crystal  space group  case  experiment  theory  result
Li4Mo5F19  C2/c  -  -  r2SCAN+U  mean atomic volume 12 Å³/atom
orthorhombic CaSiSr  Pnma, No. 62  -  -  HSE06  computed minimum vertical gap between the valence and conduction bands 0.86 eV
hexagonal CrS3Sc  P6322, No. 182  -  -  HSE06+D3  mean atomic volume 18 Å³/atom
TlCo2SbO6  C2/m  -  -  HSE06  computed E_g 3.7 eV
tetragonal Cs2Cu2Te4Ti  P42/mcm, No. 132  -  -  PBE  formation enthalpy -0.7 eV/atom
orthorhombic Ge2LuNi  Immm, No. 71  -  -  r2SCAN  calculated density 9.35 g/cm³; energy above the lowest-energy combination of other phases -22 meV/atom; energy of cohesion 4.85 eV/atom; electronic DOS g(E_F) 0.34 per eV per atom
tetragonal KBF4 (potassium tetrafluoroborate)  P4/n, No. 85  -  -  DD-r2SCANH  DD-r2SCANH minimum direct gap minus fundamental gap 0.18 eV
hexagonal elpasolite CrCs2F6Na  -  -  volume = 17.06 Å³/atom (diffraction)  PBE  mean atomic volume 18 Å³/atom
trigonal AlCuP2Se6  P-31c, No. 163  start: r²SCAN  -  G0W0@r2SCAN  smallest vertical quasi-particle gap at the G₀W₀ level with an r²SCAN reference 1.44 eV; G₀W₀/r²SCAN gap difference E_g(direct) − E_g(fundamental) 0.05 eV
LiZnH2(BH4)  Cc  -  -  PBE  formation enthalpy -0.1 eV/atom
orthorhombic AgF4Rb2  Cmce, No. 64  -  -  r2SCAN  formation enthalpy -2.3 eV/atom
tetragonal BeIr3Ni2  P4/mmm, No. 123  -  -  r2SCAN  G-modulus 165 GPa; Young modulus 413 GPa